Simulation summary

MS-PBEl predicts that the point defect V_{Y}^{0} in YAsTe [P4/nmm] (48-atom simulation cell) (remark: doubtful: the cells may differ in a second way, such as a distortion that only some of them made, so their differences needn't come from the stated change) has a density of states within about 0.4 eV of the Fermi level of 0.359 states/eV per atom.
HISS predicts that the (010) surface of Sc3Ga2N5 [Immm] (8.9 Å film) (remark: doubtful: it includes the strain energy of another functional's geometry) has a surface energy of 1.14 J/m².
PBEsol+D3(BJ) predicts that Sr3NBi [P63/mmc] (remark: doubtful: the gap is so narrow that the bands may be crossed or inverted) has a theoretical smallest direct gap of 0.130 eV. Measurements on Sr3NBi (Pm-3m) find a band gap of 0.89 eV (powder, diffuse reflectance).
PBEsol predicts that the (1 0 0) facet of BaGa4 [I4/mmm] (t_film = 9.1 Å) has a work function of 3.60 eV.
PBEsol predicts that the (1 0 0) facet of Zr2ZnIn [I4/mmm] (t_film = 10.8 Å) has a work function of 3.90 eV.
r²SCAN gives the point defect v_{Ti}^{0} (next to 2 Ge, 8 Si and 4 Ti) in Ti3VGeSi7 [P2] (36-atom simulation cell) a mean outward shift of the defect site's first shell of neighbours of -0.024 Å and a largest shift of a host atom of 0.145 Å.
AM05 predicts that La4PtSeS2 [P2/m] has a density of states within about 0.4 eV of the Fermi level of 0.675 states/eV per atom.
r²SCAN predicts that ordered Hf0.5Ti0.5Ir2Zn [I-4m2] has a theoretical band gap of 0.00 eV.